DFT results

We ran DFT-HSE06 on VAu5 (P2/m) (+1.5% biaxial strain in the (001) plane) and found that its magnetic moment is 0.0 μB per atom. When BaTiO3 (P4mm) is measured, the thermal conductivity is 3 W/(m K) (ceramic), the thermal conductivity is 3.9 W/(m K) (single crystal, in the basal plane, 295 K, frequency-domain thermoreflectance) and the thermal conductivity is 2.7 W/(m K) (single crystal, along c, 295 K, scanning thermal microscopy). We ran PET-OMat-S (machine-learned potential) on rhombohedral barium metatitanate (R3m) and found that its mean lattice thermal conductivity at 300 K is 5.947 W/(m K), its lattice thermal conductivity across the c axis at 300 K is 5.956 W/(m K), its lattice thermal conductivity along the c axis at 300 K is 5.928 W/(m K) and its mean lattice thermal conductivity at 300 K with a single isotope of each element is 5.968 W/(m K). We ran DFT-r2SCAN on Cu2 Mg3 Ni1 Y6 (Cmmm) (+0.5% biaxial strain in the (010) plane) and found that its lowest optical phonon at the zone centre (negative if imaginary) is 61.51 cm⁻¹. When Ru3 Sb2 (P3̄m1) is calculated with DFT-PBEsol, the volume is 18 Å³ per atom. When Ca2 F1 P1 (Pmmn) is calculated with DFT-PBEsol, the lowest optical phonon at the zone centre (negative if imaginary) is 95.32 cm⁻¹. We ran DFT-r2SCAN on Cu3 Sn1 (P6₃/mmc) (+2% biaxial strain in the (0001) plane) (remark: without LO-TO splitting) and found that its highest zone-center phonon is 226 cm⁻¹. We ran DFT-HSE06 on As1 Zr2 (I4/mmm) and found that its density of states within about 0.2 eV of the Fermi level is 0.490 states/eV per atom. When ZnTe (F-43m) is measured, the band gap is 2.25 eV (sphalerite, at Γ). When cubic zinc telluride is calculated with GW (G0W0@r2SCAN), the theoretical band gap is 2.5 eV. We ran DFT-PBEsol on Ca1 Ga3 Mg1 (I4̄m2) (on the lattice of CaZnGa3) and found that its theoretical band gap is 0.0 eV. Experimentally, Ge0.75Sn0.25S (Pnma) has a smallest direct gap of 1.43 eV (nanostructure, diffuse reflectance). When Ge3 S4 Sn1 (Pm) (+2.4% biaxial strain in the (001) plane, other dimensions held) is calculated with DFT-HSE06, the theoretical smallest direct gap is 2.024 eV. We ran PET-OMat-S (machine-learned potential) on NaAgZnSnS4 (I-4) and found that its bulk modulus is 44 GPa. We ran DFT-PBEsol on C1 Fe6 Ga2 (P4/mmm) and found that its density of states within about 0.2 eV of the Fermi level is 0.743 states/eV per atom, its spin polarisation near the Fermi level is -60.61 % and its largest spin moment on one atom is 2.249 μB. We ran DFT-r2SCAN on Ba4 Bi1 Zn5 (C2/m) and found that its volume is 31 Å³ per atom. We ran DFT-PBEsol on Pb1 S1 Se1 Sn1 (R3̄m) (-3% biaxial strain in the (0001) plane, other dimensions held) and found that its lowest optical phonon at the zone centre (negative if imaginary) is 46.05 cm⁻¹. When Cd1 Pb1 S2 (R3m) (on the lattice of CdHgS2) is calculated with DFT-HSE06, the theoretical band gap is 1.4 eV. We ran r2SCAN+D3(BJ) on Ba1 F6 Fr2 Sr1 (Fm3̄m) (+1% biaxial strain in the (111) plane) and found that its volume is 24 Å³ per atom. When H4 K1 Na1 Rb2 (Cmmm) is calculated with revPBE0, the volume is 24 Å³ per atom. When Al0.5Ga0.5As (alloy, F-43m) at ambient pressure is measured, the thermal conductivity is 11 W/(m K) (alloy). We ran DFT-r2SCAN on CuAu-ordered GaAlAs₂ (P4̄m2) (at 4 GPa) and found that its lowest optical phonon at the zone centre (negative if imaginary) is 88.54 cm⁻¹, its mean lattice thermal conductivity at 300 K is 49.46 W/(m K), its lattice thermal conductivity across the c axis at 300 K is 51.06 W/(m K) and its mean lattice thermal conductivity at 300 K with a single isotope of each element is 50.30 W/(m K). Experiment gives unstrained ZnCN2 (I-42d) a band gap of 4.32 eV (indirect gap). When zinc carbodiimide (ZnCN₂) (R3̄m) (-1.6% biaxial strain in the (11-20) plane) is calculated with DFT-PBEsol, the theoretical band gap is 1.9 eV. In experiments on Ca2SnO4 (Pbam) at ambient pressure, the band gap is 5.05 eV. When Ca2SnO4 (Pbam) (at 12 GPa) is calculated with DFT-HSE06, the theoretical band gap is 4.9 eV. We ran DFT-r2SCAN on Al1 As2 In2 Sb1 (I4̄m2) (at 3 GPa) (remark: without LO-TO splitting) and found that its highest zone-center phonon is 345 cm⁻¹. We ran rSCAN on Au1 In1 Zr1 (P6₃mc) and found that its density of states within about 0.2 eV of the Fermi level is 0.267 states/eV per atom. When Nb1 Ta8 Zr1 (P1̄) is calculated with AM05, the density of states within about 0.4 eV of the Fermi level is 1.422 states/eV per atom. When LaCu4In2 (I4/mmm) (on the lattice of LaPd4In2) is calculated with AM05, the density of states within about 0.2 eV of the Fermi level is 0.388 states/eV per atom. We ran PBE0 on In1 N4 Sc2 Y1 (P4mm) (+2.25% biaxial strain in the (001) plane, other dimensions held) and found that its theoretical band gap is 2.2 eV. When Ca1 Ga2 Zn1 (R3̄m) is calculated with DFT (LDA), the density of states within about 0.2 eV of the Fermi level is 0.320 states/eV per atom and the mean Fermi velocity is 8.079 10⁵ m/s. When N1 Nb3 (P6̄m2) (on the lattice of Re3N) is calculated with HISS, the theoretical band gap is 0.0 eV. When Co1 Fe7 (Im3̄m) is calculated with DFT (LDA), the volume is 10 Å³ per atom. We ran DFT-r2SCAN on Ni1 Ru1 Zn2 (P4/mmm) and found that its lowest optical phonon at the zone centre (negative if imaginary) is 170.5 cm⁻¹. We ran DFT-r2SCAN on I1 Mg1 N1 Sr1 (P3̄m1) and found that its density is 4.774 g/cm³, its mean distance to the nearest neighbour is 2.627 Å, its lattice constant a is 3.750 Å, its lattice constant c is 14.44 Å and its mean distance from the Mg site to its 3 nearest neighbours is 2.363 Å. We ran DFT (LDA) on copper germanium sulphide (Cu₂GeS₃) (Imm2) (+2.4% uniaxial strain along [001], other dimensions held) and found that its density of states within about 0.2 eV of the Fermi level is 0.093 states/eV per atom, its energy relative to the unstrained cell is 3.771 meV/atom and its uniaxial stress, positive in tension is 2.835 GPa. We ran DFT-HSE06 on C1 Si5 (P6̄m2) (-3% uniaxial strain along [1-100]) and found that its theoretical band gap is 0.0 eV.